Simulation summary

* LaO(NO3) [P-62m]: r²SCAN G 33 GPa, Young's modulus 89 GPa
* BP [P6₃mc]: HSE theoretical electronic band gap 2.1 eV; vs measured: BP (adamantine, F-43m): band gap 2.0 eV (300 K)
* ScZrAl₁₉B₄₂ [Pm], (121̄) surface plane: r²SCAN (remark: perhaps lowered by a distortion) E_surf 1.6 J/m2
* MgSn2O3 [Pnma]: r²SCAN D_calc 5.47 g/cm^3, formation energy ΔEcp relative to the most competing phases 98 meV atom⁻¹, cohesive energy (E_coh) 4.60 eV atom⁻¹
* Na₂Li₃Fe₅O₁₀ [Pna2₁]: r²SCAN+U+rVV10 formation enthalpy -1.9 eV atom⁻¹
* V₂O₅ [P2₁2₁2₁]: r²SCAN+U net magnetic moment μ 0.0 μB/atom
* Ni₂Cu₇Be₈Sn [P4/nmm]: r²SCAN volume 11 Å^3/atom
* Pt₃AlSi₅ [Imm2], dilute-limit P incorporation: r²SCAN dilute heat of solution of P 0.62 eV, P solution enthalpy at saturation 1.27 eV, P-induced volume change per dopant atom 1.3 Å³, solution enthalpy difference (at saturation minus from the element) 0.64 eV
* ScSi [I4₁/amd]: r²SCAN D_calc 3.36 g/cm^3, formation energy ΔEcp relative to the most competing phases 31 meV atom⁻¹, cohesive energy (E_coh) 5.19 eV atom⁻¹, density of states at the Fermi level 0.64 per eV per atom; vs measured: ScSi (Cmcm): density 3.363 g/cm³ (X-ray)
* In₅Al₇N₇ [P3m1]: r²SCAN formation enthalpy -1.1 eV atom⁻¹
* BaGaThTaN₃ [Cmcm]: r²SCAN compression modulus 117 GPa
* AgAlTeS [I2₁2₁2₁]: r²SCAN+rVV10 theoretical electronic band gap 1.4 eV
* Na₄V₂O₇ [P2₁2₁2₁]: r²SCAN electron self-trapping energy 0.98 eV, electron polaron level depth (E_CBM − ε_pol) 2.15 eV, electron self-trapping energy at a metal or metalloid site 0.98 eV
* Zr₇O₂N₆ [P6₃/mmc], (0001) surface plane: r²SCAN work function 4.5 eV
* Hf₄AsN₄Te [Pmmm]: r²SCAN volume 18 Å^3/atom
* Nb4Fe5Al3 [R-3m]: r²SCAN largest local moment 2.42 μ_B, volume magnetization μ0M 0.00 T, magnitude of the spin polarisation of the Fermi-level density of states 0.00 %, min(E_non-FM) − EFM -64.7 meV per magnetic atom
* GaAlSb₂ [I4̄2d]: the study of doping limits (r²SCAN+rVV10, against HSE06's band edges) Fermi-level limit for hole doping, measured upward from the top of the valence band -0.65 eV, n-type dopability limit below the conduction-band minimum (CBM) 0.09 eV
* Tb2SiO5 [P21/c]: HSE (remark: 4f moments left out) net magnetic moment μ 0.0 μB/atom
* LuPd [Cmcm], (010) surface plane: r²SCAN+rVV10 E_surf 1.4 J/m2
* Zr4SnB2N2 [P63mc]: GGA-PBEsol volume 13 Å^3/atom
* HfMo₂O₈ [P6₃/m]: r²SCAN volume 20 Å^3/atom
* Li₈Sr₃Ca₃Si₄N₁₂ [P1]: PBEsol ΔSCF, scaled to measurement estimated energy of the first Ce³⁺ 4f–5d absorption band 1.81 eV
* Mo3As [Pm-3n]: r²SCAN net magnetic moment μ 0.0 μB/atom
* CeZnZr₃N₆ [Cmc2₁]: r²SCAN formation enthalpy -1.5 eV atom⁻¹
* CaPbV₂O₈ [C2]: r²SCAN theoretical Eg (direct) 1.60 eV
* Li₃TaSe₄ [C2/c], (010) surface plane: r²SCAN+rVV10 E_surf 0.3 J/m2
* LiCd₂AlSiP₄ [C2]: r²SCAN net magnetic moment μ 0.0 μB/atom
* Sc₂Tc [I4/mmm]: r²SCAN volume 20 Å^3/atom
* CaO [P6₃/mmc]: GW (G0W0@r²SCAN) theoretical electronic band gap 6.6 eV; vs measured: CaO (NaCl type, Fm-3m): band gap 7.0 eV (approximate value)
* CaMg₂MoO₆ [R3]: r²SCAN net magnetic moment μ 0.0 μB/atom
* AgHf8C4Br8 [P-3m1]: GGA-PBEsol compression modulus 49 GPa
* Mn3Fe3Ga2 [Pmmm], (112) surface: r²SCAN energy of hydrogen adsorption with the regularized-restored SCAN (r²SCAN) functional -0.98 eV, energy of adsorption of CO (r²SCAN meta-GGA) -1.88 eV, r2SCAN adsorption energy of H relative to that of CO 0.90 eV